At the MACE-MPA-0 (machine-learned potential) level, K1 Na2 O1 P1 S3 (space group Cm) ((001) in-plane biaxial strain of +4.5%) shows a mean atomic volume of 22.9 A^3/atom.
At the PBEsol level, PtCdAgZn (space group P4mm) (on the lattice of PtAuAgZn) (remark: doubtful) shows a Fermi velocity averaged over the Fermi surface of 8.345 10⁵ m/s.
At the M11-L level, BaZrS3 (barium zirconium sulfide) (space group C2/m) shows a theoretical E_g (direct) of 0.687 eV. In experiments on BaZrS3 (distorted perovskite, Pnma), the band gap is 1.81 eV (ceramic, 300 K, photoluminescence).
At the r2SCAN+rVV10+SOC level, Pd2 Pt1 Tl1 (space group C2/m) shows a N(E) within ~0.4 eV of E_F of 0.771 states/eV per atom.